compound; space group; system; method; result; measured
Fe5 Hf1; F-43m; 2.5 GPa; DFT (PBEsol); "mean density of states in a window of roughly ±0.2 eV centred on E_F 0.910 states/eV per atom; DOS spin polarization near E_F -22.85 %; largest on-site spin moment 2.800 μB"; -
Ag1 Cu1 Si1 Te4 Zn1; I-4; -; PET-OMAD-S (machine-learned potential); bulk modulus K 52 GPa; -
bismuth sulfoiodide (BiSI); P3m1; -; DFT (LDA); volume 31 A^3/atom; BiSI (Pnma): volume 29.62 Å³/atom (diffraction)
La3 P2 Te1; Immm; -; AM05; formation energy per atom -1.6 eV per atom; -